## FeMnTi2 [No. 123]
PET-OMat-S (machine-learned potential) results
lowest q = 0 optical phonon frequency ν_opt (minus sign if imaginary): 152.4 1/cm

## ordered CdSe0.5Te0.5 [No. 3]
PBEsol results
K0: 37 GPa

## molybdenum phosphide (MoP) [No. 194], +3% biaxial strain parallel to (0001), zero out-of-plane strain
LDA results
electronic DOS g(EF): 0.431 states/eV per atom
⟨vF⟩: 5.851 10⁵ m/s
strain energy per atom: 38.35 meV atom⁻¹
⟨σ∥⟩ (tension positive): 13.43 GPa

## iron (Fe) [No. 225]
PBE results
remark: doubtful
DOS within ~0.2 eV of EF: 1.708 states/eV per atom
⟨vF⟩: 3.593 10⁵ m/s
arithmetic mean of the Voigt and Reuss shear moduli: 177.7 GPa
isotropic Young's modulus in the Voigt–Reuss–Hill (VRH) scheme: 441.8 GPa
single-crystal elastic constant C11: 428.4 GPa
single-crystal elastic constant C12: 216.0 GPa
experimental value: Fe (Im-3m): shear modulus = 80 GPa (average value for common material); Fe (ferrite, Im-3m): Young's modulus = 206 GPa

## Co2Zr3Si7 [No. 65]
PBE results
maximum local spin moment: 0.000 μ_B

## calcium hafnate (CaHfO3) [No. 221], keeping the CaTiO3 lattice
WC results
calculated direct band gap: 3.635 eV

## WHfLi2O6 [No. 146]
PBE results
single-crystal elastic constant C13: 78.22 GPa
single-crystal elastic constant C33: 247.8 GPa
single-crystal elastic constant C44: 90.22 GPa
νH: 0.219
vL (polycrystal): 5.661 km/s
transverse wave speed cT in a polycrystalline solid: 3.394 km/s

## GaAlNAs [Pmm2]
r²SCAN+D3(BJ) results
DOS within ~0.2 eV of EF: 0.127 states/eV per atom

## BiScSe2Te [No. 160]
PBE+D3(BJ) results
CBM effective mass: 0.70 m₀

## hcp La [P63/mmc], +1% biaxial strain in the (0001) plane
PBE results
volume per atom: 38.4 A^3/atom
experimental value: unstrained La (Fm-3m): volume = 37.30 Å³/atom (diffraction)

## ordered Cd0.75Zn0.25S [No. 8]
PBEsol results
direction-averaged hole mass mh (harmonic mean): 0.344 m₀

## Cu3PS2Se2 [No. 5], under +4.5% shear between [100] and [010]
PET-OMat-S (machine-learned potential) results
strain energy per atom: 5.226 meV atom⁻¹
shear stress component: 1.954 GPa